Calculated properties

| compound | symmetry | system | functional | V/N [Å³/atom] | measured |
|---|---|---|---|---|---|
| tetragonal Ti2Zr3Zn | P4/mmm | - | PET-OMat-S (machine-learned potential) | 19.8 | - |
| tetragonal AuCo2Hf | P4/mmm | - | MS-B86bl | 14.0 | - |
| tetragonal ZnHg2Cd2S5 | I-4m2 | - | WC | 24.2 | - |
| Na3LiCl3Br | P4/mmm | - | MACE-MPA-0+D3(BJ) (machine-learned potential) | 21.5 | - |
| tetragonal Au4Mg3Ca | P4/mmm | - | HSE06 | 19.4 | - |
| delafossite CuYO2 | R-3m | -2% strain applied along the [11-20] axis | LDA | 14.5 | - |
| KNaTeBr6 | P312 | - | PBEsol | 36.1 | - |
| stannite-type SnZnCu2S4 | - | +0.75% strain applied along the [100] axis | N12 | 19.5 | unstrained SnZnCu2S4 (I-4): volume 20.02 Å³/atom (293 K, diffraction) |